Calculated properties

formula & space group & system & method & result & measured \\
\hline
KPt2S3 & R-3m, rhombohedral & - & r²SCAN+rVV10 & average volume per atom 22.5 Å³ per atom & volume = 22.63 Å³/atom (diffraction) \\
K3NaFe2O8 & P-3m1 & - & r²SCAN+U & computed minimum direct energy gap 2.09 eV & - \\
AuCsTe & Pmma, orthorhombic & - & r²SCAN, harmonic & lowest optical phonon frequency ω_opt(Γ) in r2SCAN (< 0 if imaginary) 35 cm⁻¹; max. phonon frequency at q = 0 (r2SCAN, without NAC) 196 cm⁻¹; softest cell-doubling zone-boundary phonon in r2SCAN (imaginary frequencies given as negative) 19 cm⁻¹; r2SCAN imaginary soft-mode frequency (most negative value, 0 if none) 0 cm⁻¹; maximum phonon energy ħω_max (r²SCAN) 201 cm⁻¹; average phonon frequency ⟨ω⟩ calculated with r2SCAN 71 cm⁻¹ & - \\
ordered Ga0.25Al0.75N & Pm, monoclinic & neutral vacant N site & r²SCAN & vacancy-induced change in total magnetic moment 1 μ_B & - \\
ScPt2In7 & I4/mmm & (101) surface & r²SCAN & E_surf 0.89 J/m² & - \\
CdGaSbS & R3m & (11-20) surface & r²SCAN+rVV10 & ionization energy 5.12 eV & - \\
V3GaN & Cmcm & (131) surface & PBEsol & E_surf 2.37 J/m² & - \\
ReGe53 & F-43m & - & r²SCAN & maximum local magnetic moment 0.51 μ_B; spontaneous magnetization 0.01 T; unsigned degree of spin polarisation at EF 81 %; energetic preference for ferromagnetism over the lowest-lying alternative ordering 10 meV per magnetic atom & - \\
B20 rhodium silicide & - & - & r²SCAN & ρ 8.47 g/cm3; decomposition energy (negative if stable) 41 meV atom⁻¹; cohesive energy (E_coh) 5.85 eV atom⁻¹; DOS at the Fermi level 0.12 per eV per atom & density = 8.513 g/cm³ (cubic) \\
AuSb2 & Pa-3 & (100) surface & RPBE & DFT (RPBE) adsorption energy for H* 0.43 eV; DFT (RPBE) adsorption energy for O* 1.15 eV; ΔE_H* − ΔE_O* (RPBE) -0.72 eV & - \\
orthorhombic perovskite calcium hafnate & - & - & PBEsol & net spin moment 0.00 Bohr magnetons per atom & - \\
CuHo2Sb4 & P-4m2, tetragonal & - & r²SCAN+rVV10 & shear elastic modulus 39 GPa; Young's modulus 101 GPa & - \\
Fe5Ga4Mn & Pmmm, orthorhombic & - & r²SCAN & maximum local magnetic moment 3.54 μ_B; spontaneous magnetization 0.00 T; unsigned degree of spin polarisation at EF 0.00 %; energetic preference for ferromagnetism over the lowest-lying alternative ordering -60 meV per magnetic atom & - \\
AgAlMg2 & Cmcm, orthorhombic & (221) facet & r²SCAN & electron work function 3.93 eV & - \\
C18MoRh17V36 & P-6m2, hexagonal & - & r²SCAN & formation energy from the elements -0.54 eV atom⁻¹ & - \\
As2In3NaSe2 & P-4m2, tetragonal & (001) facet & r²SCAN+rVV10 & ionization energy 3.33 eV & - \\